Meep, on r²SCAN+rVV10 run on Ta5Se8 (space group C2/m) finished: contrast for dense lines and spaces on the mask = 97.2 %, two-pitch best-focus delta of the mask = 5.6 nm
AMSET without the carriers' screening of phonons (r²SCAN's bands fitted to HSE06's, with spin-orbit coupling) run on HgMg₁₃Si₇ (space group R3, #146), temperature: 300, bands: hse06, carriers: holes, doping: 19 finished: S (AMSET, p = 10¹⁹ cm⁻³, T = 300 K) = 325 uV/K, AMSET power factor S²σ at optimal hole doping at room temperature = 39.4 μW/(cm K²), doping-optimised p-type AMSET power factor along the most favourable axis at room temperature = 39.6 μW/(cm K²), thermoelectric power factor (PF) anisotropy ratio, best/worst axis, with hole doping optimized for the best axis (AMSET, T = 300 K) = 1.0, peak p-type ZT at room temperature with an assumed lattice thermal conductivity = 0.71
Boltzmann equation in PET-MAD, on a structure that the potential relaxed and DFT didn't run on LaAsS (space group Pnma, #62), temperature: 300 finished: mean phonon thermal conductivity κph at room temperature from the Peierls-Boltzmann equation with a learned interatomic potential = 3.66 W/m·K, BTE-calculated κ_latt in the direction of easiest heat flow at room temperature (ML interatomic potential) = 4.58 W/m·K, lowest principal lattice thermal conductivity (LTC) at room temperature from a phonon BTE calculation with a machine learning potential (MLP) = 2.35 W/m·K, κL anisotropy (max/min) at room temperature from the phonon BTE with an ML potential = 1.95, mean lattice contribution to the thermal conductivity at room temperature with all elements monoisotopic (Boltzmann equation, machine-learnt potential) = 3.69 W/m·K, MLIP-predicted mean relative line width of the phonon modes at room temperature from the Peierls-Boltzmann equation = 1.01 %
r2SCAN run on Al₂AgKTe₄ (space group I4₁/acd, #142) finished: computed band gap = 2.18 eV
r²SCAN+U run on CuPd3O4 (space group Pmna) finished: density ρ = 7.70 g/cc
r²SCAN+rVV10 run on nasonite (Pb₆Ca₄Si₆O₂₁Cl₂) finished: ΔEf = -2.66 eV per atom
r2SCAN run on Al₂H₃F₃ (101̄1) surface (space group R32, #155) (remark: may be polar) finished: E_surf = 1.50 J m-2
r²SCAN+rVV10 run on Ba5SrTe2O12 (space group P-1) finished: ΔEf = -2.59 eV per atom
r²SCAN+rVV10 run on PbGeAsO₆ (space group P312, #149) finished: volume per atom = 11.6 Å^3/atom
r²SCANh run on zinc-blende GaP finished: electronic dielectric constant = 8.88, lowest optical phonon frequency at Γ = 364 cm^-1, highest phonon frequency at Γ with the non-analytical term correction = 403 cm^-1 [measured: electronic permittivity = 9.1 (optical dielectric constant)]
r2SCAN run on MgS (space group P42/mnm) finished: volume per atom = 23.6 Å^3/atom [measured: MgS (Fm-3m): volume = 17.61 Å³/atom (diffraction)]
r2SCAN run on Zn5Ga12O2N14 (space group Pnnm) finished: magnetic moment per atom = 0.00 μB/atom
r2SCAN run on SnNiMg (space group F4̄3m, #216) finished: principal plasma energy ratio ħω_p,mid/ħω_p,max = 1, solar absorptivity of a planar surface = 31 %, daylight transmittance at a film thickness of 10 nm = 44 %, plasmonic quality factor −ε1/ε2 at 633 nm = 0.79, reflectance (633 nm) = 61 %, reflectance difference between polarizations at 633 nm = 0 points
r2SCAN run on Al₃Co (112̄6) surface (space group P6₃/mmc, #194), NSP calculation finished: E_surf = 1.61 J m-2
PBEsol run on CsHo2Te3 (space group R3m) finished: bulk modulus B0 = 39 GPa
r2SCAN run on InCoMg (space group P4₂/mmc, #131) finished: modulus of rigidity = 50 GPa, E-modulus = 123 GPa